{"compound": "TaNbV2N4", "space_group": "Pmm2", "system": "+1% biaxial strain in the (001) plane", "method": "DFT-PBE", "remark": "doubtful", "density of states within about 0.2 eV of the Fermi energy [states/eV per atom]": 0.117}
{"compound": "CoZnTe2", "space_group": "#115", "system": "-1.5% biaxial strain in the (001) plane", "method": "BLYP", "total magnetic moment per atom [μB/atom]": 0.00}
{"compound": "InSbTe3", "space_group": "C2/m", "method": "SCAN", "density of states within about 0.4 eV of the Fermi energy [states/eV per atom]": 0.264}
{"compound": "MgI2", "space_group": "R-3m", "system": "-2.4% biaxial strain in the (0001) plane", "method": "GW (G₀W₀@PBE)", "computed Eg (direct) [eV]": 5.293}
{"compound": "HfGeO4", "space_group": "#115", "lab value": "HfGeO4 (I41/a): volume 10.34 Å³/atom (diffraction)", "method": "DFT-PBEsol", "volume per atom [Å³ per atom]": 10.4}
{"compound": "AuSbAsCl", "space_group": "#156", "system": "at 6 GPa", "method": "DFT (LDA)", "density of states within about 0.4 eV of the Fermi energy [states/eV per atom]": 0.407}
{"compound": "H2Sb2ZrO6", "space_group": "#164", "method": "MACE-MPA-0+D3(BJ) (machine-learned potential)", "E_f [eV/atom]": -1.47}
{"compound": "Ga2AlSbAs2", "space_group": "#8", "system": "+1% biaxial strain in the (001) plane", "method": "DFT (LDA)", "volume per atom [Å³ per atom]": 24.3}
{"compound": "Ba3HfZr2O9", "space_group": "#65", "method": "DFT-PBEsol", "remark": "doubtful", "harmonic average of the effective mass of holes over crystal directions [m₀]": 1.165}
{"compound": "TiMo2S6", "system": "freestanding sheet, on the lattice of TiSn2S6", "method": "PW91", "work function [eV]": 5.89}
{"compound": "SnZnTe2", "space_group": "#166", "method": "MACE-MPA-0 (machine-learned potential)", "E_f [eV/atom]": -0.26}
{"compound": "PbNb2O6", "space_group": "#146", "system": "+0.5% biaxial strain in the (0001) plane", "method": "DFT-PBE", "remark": "doubtful", "effective mass of electrons [m₀]": 4.07}
{"compound": "MgSc2SiO6", "space_group": "#187", "method": "vdW-DF-C09", "harmonic average of the effective mass of holes over crystal directions [m₀]": 1.642}
{"compound": "ordered Sn0.75Si0.25", "space_group": "#156", "system": "-2.25% uniaxial strain along [0001]", "method": "DFT-PBEsol", "mean lateral strain ε_lat [%]": 0.477}
{"compound": "Cd2STe", "space_group": "P-4m2", "method": "DFT (LDA)", "computed Eg (direct) [eV]": 0.359}
{"compound": "Hf2ZrNbO8", "space_group": "#25", "system": "+2.4% uniaxial strain along [001], other dimensions held", "method": "DFT-PBEsol", "average distance from each atom to its closest neighbor [Å]": 2.049, "min. Zr–1NN distance [Å]": 2.062, "longest Zr bond length in the first coordination shell [Å]": 2.064}
{"compound": "ordered Ga0.8Al0.2N", "space_group": "#166", "method": "DFT-PBEsol", "effective mass of electrons [m₀]": 0.26}
{"compound": "TiAl3O6", "space_group": "#146", "system": "+1.5% biaxial strain in the (0001) plane", "method": "DFT-PBEsol", "ε⊥ (normal to the (0001) plane) [%]": -1.038}
{"compound": "K3SbS4", "space_group": "#217", "lab value": "K3SbS4 (Cmc21): volume 29.12 Å³/atom (diffraction)", "method": "PBE+D4", "volume per atom [Å³ per atom]": 28.5}
{"compound": "HfZr2N3", "space_group": "Cmcm", "method": "DFT-PBE", "remark": "doubtful: it includes the strain energy of another functional's geometry", "E_f [eV/atom]": -1.78}
{"compound": "h-BN", "space_group": "P63/mmc", "system": "+2% biaxial strain in the (0001) plane, other dimensions held", "method": "DFT (LDA)", "remark": "doubtful", "harmonic average of the effective mass of holes over crystal directions [m₀]": 0.924}
{"compound": "Cs3Rb3O2Br2", "space_group": "#69", "method": "PBE+D3", "computed energy band gap [eV]": 0.26}
{"compound": "HfVSe4", "space_group": "#164", "system": "+2% biaxial strain in the (0001) plane", "method": "PBE+D3(BJ)", "density of states within about 0.4 eV of the Fermi energy [states/eV per atom]": 0.478, "spin polarization around the Fermi energy [%]": 68.11, "largest single-site spin moment (m_max) [μ_B]": 1.291, "strain energy [meV per atom]": 6.010, "mean in-plane normal stress in the tension-positive convention [GPa]": 2.220}
{"compound": "CaCdZn2O4", "space_group": "#38", "method": "WC", "computed Eg (direct) [eV]": 0.831}
{"compound": "NiFe2", "space_group": "#225", "method": "DFT-PBE", "remark": "without LO-TO splitting", "highest optical phonon frequency at Γ [cm-1]": 261}
{"compound": "ordered Sc0.5Ga0.5N", "space_group": "#166", "method": "DFT (LDA)", "low-frequency dielectric constant": 43.7}
{"compound": "Ni2Pt2GeSi3", "space_group": "#6", "system": "+1.6% uniaxial strain along [010], other dimensions held", "method": "DFT-PBE", "remark": "doubtful: the k-mesh, or the interpolation on it, may be too coarse", "density of states within about 0.2 eV of the Fermi energy [states/eV per atom]": 0.305}
{"compound": "BaPbAsI", "space_group": "#25", "method": "rev-vdW-DF2", "E_f [eV/atom]": -0.78}
{"compound": "Ta2Nb2CN3", "space_group": "#123", "system": "at 8 GPa", "method": "DFT-r2SCAN", "density of states within about 0.2 eV of the Fermi energy [states/eV per atom]": 0.441}
{"compound": "La2In2N3F3", "space_group": "#6", "method": "SevenNet-l3i5+D3(BJ) (machine-learned potential)", "lowest zone-centre optic mode frequency (negative when imaginary) [cm-1]": 49.71}
{"compound": "MgCd2ZnSe4", "space_group": "#156", "method": "SevenNet-0+D3(BJ) (machine-learned potential)", "bulk modulus B [GPa]": 50}
{"compound": "Sc2Se3", "space_group": "#62", "system": "-1% biaxial strain in the (100) plane", "lab value": "unstrained Sc2Se3 (Fddd): band gap 2.13 eV", "method": "PBE0", "computed Eg (direct) [eV]": 1.698}